Ti3OsB4 [Pmmm] by r2SCAN => shear modulus 231 GPa, Young's modulus 538 GPa
CrB2 [R-3m] by r2SCAN => shear modulus 251 GPa, Young's modulus 580 GPa [lab value: CrB2 (P6/mmm): shear modulus = 175 GPa (single crystal, 300 K, rectangular parallelepiped resonance), Young's modulus = 540 GPa]
C14 WBe2 [P63/mmc] by r2SCAN => shear modulus 186 GPa, Young's modulus 439 GPa
Hf5AlSn3 [P63/mcm] by r2SCAN => shear modulus 75 GPa
Al2VO4 [P4122] by r2SCAN => shear modulus 109 GPa, Young's modulus 280 GPa
rutile GeO2 by r2SCAN => shear modulus 149 GPa, Young's modulus 373 GPa [lab value: shear modulus = 150 GPa (tetragonal, isotropic average), Young's modulus = 378 GPa (tetragonal, isotropic average)]
Mg2Zn2InNS4 [Pca21] by r2SCAN => shear modulus 31 GPa, Young's modulus 82 GPa
V5B6 [Pmma] by r2SCAN => shear modulus 250 GPa, Young's modulus 582 GPa